At the PBEsol level, BAlSbAs (Pmc21, orthorhombic) (67% unlike-species pairs, Pm ordering) shows a volume of 20.3 Å3/atom. At the MS2 level, TiMoN (I41md, tetragonal) (remark: doubtful: it includes the strain energy of another functional's geometry) shows a formation enthalpy of -0.85 eV per atom. At the MACE-MPA-0 (machine-learned potential) level, NiAs-type PtSn (P63/mmc) (-3% uniaxial strain along [11-20], other dimensions held) shows an energy difference ΔE with respect to the unstrained lattice of 9.479 meV/atom and a uniaxial stress σ (positive in tension) of -4.905 GPa. According to GW (G₀W₀@PBE), SiH (P-3m1) (-1% biaxial strain in the (0001) plane) has a calculated direct band gap of 3.325 eV. According to PBEsol+D3, ordered In0.875Al0.125As0.75Sb0.25 (Pm, monoclinic) (remark: doubtful: it includes the strain energy of another functional's geometry) has a formation enthalpy of -0.16 eV per atom. According to LDA, 1T-HfSe2 (P-3m1, trigonal) ((0001) biaxial strain, ε = +1.5%) has a volume of 23.7 Å3/atom. According to PBEsol, ordered Sn0.25Ge0.75S0.25Se0.5Te0.25 (Pmm2, orthorhombic) has a volume of 23.7 Å3/atom. According to PBE, galena (PbS) (at 2 GPa) has a calculated direct band gap of 0.380 eV. In experiments on PbS (rocksalt, Fm-3m) at ambient pressure, the smallest direct gap is 0.41 eV (300 K, direct). According to PET-MAD-S 1.6+D3(BJ) (machine-learned potential), GaAlO3 (R-3, rhombohedral) ((0001) biaxial strain, ε = -1.6%) (remark: without LO-TO splitting) has a highest phonon wavenumber at q = 0 (without LO–TO splitting) of 748 cm⁻¹. At the PBE level, a sheet of ZnPb2O3 (on the lattice of ZnSn2O3) shows an electron effective mass of 0.49 m_e. According to PBE, Ge3SSeTe (P3m1, trigonal) ((11-20) biaxial strain, ε∥ = -2.25%, ε⊥ = 0) has an energy difference ΔE with respect to the unstrained lattice of 7.127 meV/atom and an average in-plane normal stress (+ tensile, − compressive) of -2.251 GPa. At the PBEsol level, ScBi2RuO6 (R3, rhombohedral) shows a N(E) within ~0.2 eV of EF of 0.481 states/eV per atom, a spin polarization ratio near the Fermi energy of -95.68 % and a maximum spin magnetic moment on a single atom of 0.746 μB. According to PBE, 4H-SiC ((0001) biaxial strain, ε = +1.5%) has a minimum optical phonon frequency ω_min at the Γ point (imaginary modes negative) of 190.8 cm⁻¹, a mean high-frequency relative permittivity of 7.199, a long-wavelength refractive index n∞ averaged over polarisation directions of 2.683 and a birefringence n∥ − n⊥ relative to the optic axis of 0.028. In the lab, SiC (4-layer polytype, P63mc) shows a size of the birefringence of 0.0543 (doped, at 584 nm, interference fringes in a prism). In the lab, unstrained SiC (4H, P63mc) shows an electronic permittivity of 6.78 (along c) and a refractive index of 2.7 (298 K). According to r²SCAN+D3(BJ), a sheet of SnS2 has an electron affinity of 5.14 eV. According to PET-OMat-S (machine-learned potential), CuCo3 (R-3m, rhombohedral) has a volume of 11.1 Å3/atom. According to PBE, NbW2Mo2 (Fmmm, orthorhombic) (uniaxial [100] strain of +2%) has a longest center-to-vertex distance in the W coordination polyhedron of 3.255 angstrom and a strain averaged over the two transverse directions of -0.529 %. According to PET-OMat-S (machine-learned potential), AgMnO2 (P63/mmc, hexagonal) has a minimum optical phonon frequency ω_min at the Γ point (imaginary modes negative) of -312.1 cm⁻¹. At the PBEsol level, InSi2VO8 (I-4m2, tetragonal) shows a formation enthalpy of -2.25 eV per atom. According to PBEsol, Sr2CdMoS6 (I4/m, tetragonal) has a ρ of 4.355 g/cm^3, a ⟨dNN⟩ of 2.521 angstrom, a lattice parameter a of 6.443 angstrom, a length of lattice vector c of 10.58 angstrom and an average of the 6 shortest interatomic distances from the Mo site of 2.391 angstrom. At the PBE level, a 2D slab of CoC2N2S2 (+1% in-plane biaxial strain) shows a maximum spin magnetic moment on a single atom of 0.754 μB. At the PBE level, YNbO4 (P-4m2, tetragonal) (at 8 GPa) shows a lattice parameter a of 3.553 angstrom, a length of lattice vector c of 5.325 angstrom, a ρ of 6.072 g/cm^3, a ⟨dNN⟩ of 2.091 angstrom, a minimum first-shell distance around O of 2.018 angstrom and a longest center-to-vertex distance in the O coordination polyhedron of 2.556 angstrom. Measurements on YNbO4 (β-fergusonite, C2/c) at ambient pressure find a density of 5.57 g/cm³ (calculated from cell). According to PBE+D3(BJ), trigonal Se (P3221) has a mh* (harmonic average over directions) of 0.223 m_e. In experiments on it, the hole mass is 1.4 m_e (trigonal, density-of-states). At the HSEsol level, LaCuOSe (P4/nmm, tetragonal) ((001) biaxial strain, ε = -1.6%) shows a calculated Eg of 2.68 eV. Measurements on unstrained LaCuOSe (tetragonal, P4/nmm) find a band gap of 2.82 eV (direct). At the SevenNet-0 (machine-learned potential) level, PbTi2SnO6 (Fm-3m, cubic) shows a B0 of 171 GPa.